Simulation summary

r2SCAN gives Ca7MnRu16O48 [P-31m] a volume of 12.4 Å³ per atom.
HSE06 gives ordered InSb0.5As0.5 [P-4m2] a calculated least direct gap of 0.12 eV and a calculated band gap with spin-orbit coupling of 0.00 eV. Measurements on InSb0.5As0.5 (alloy, zinc blende, F-43m) find a band gap of 0.11 eV (film, 5 K, magneto-infrared transmission).
r2SCAN+rVV10 gives BiLi3Br6 [C2] a shear modulus of 12 GPa and a Young's modulus of 29 GPa.
r2SCAN+rVV10, against HSE06's band edges predicts that an interstitial Co atom (Co_i) in Bi4GeSe7 [P-3m1] has a defect's deepest level, from the nearer band edge of 0.33 eV.
r2SCAN gives diamond-cubic Ge [Fd-3m] a calculated least direct gap of 0.37 eV.
r2SCAN predicts that Nb3Se4 [P63/m] has a share of the equilibrium shape on {0001} of 0.0 %.
the study of a defect (r2SCAN, along one configuration coordinate) predicts that a Mn-on-Si substitution (MnSi) in moissanite-6H (SiC) has a width of the defect's emission band at half its height, at 300 K of 0.40 eV and a defect's Huang-Rhys factor of 3.7.
r2SCAN predicts that Pt2CoCr [P4/mmm] has a density of 14.92 g/cm³, an energy above competing phases of 46 meV/atom, a cohesive energy of 5.17 eV/atom and a states at Fermi level of 0.59 per eV per atom.
r2SCAN gives zinc dissolved at low concentration in CsCl-type RuSi [Pm-3m] a heat of solution of Zn of -1.18 eV, a heat of solution of Zn at saturation of -0.50 eV and a change of volume by one atom of Zn of 0.3 Å³.
r2SCAN gives Ga8Ti24C16O [P-6m2] (no spin) a volume of 12.3 Å³ per atom.
r2SCAN predicts that the (0001) surface of Ga3Ti5Mg [P6_3/mcm] has a work function of 3.39 eV.
r2SCAN predicts that AuGeAs [C2] has an energy of the cheapest swap of two unlike atoms of -0.02 eV.
r2SCAN predicts that the (1 0 0) surface of Hg3SeS2 [C2] has an ionization energy of 6.05 eV.
r2SCAN gives Au2PbP2 [Cmcm] a magnetic moment of 0.00 μB per atom.
r2SCAN+rVV10 gives the (110) surface of Sc5GeTe4 [I4/m] a surface energy of 0.72 J/m².
r2SCAN+rVV10 predicts that Ga3CuAs2Te2 [C2] (elements: metals) has an energy of the cheapest swap of two unlike atoms of 0.20 eV.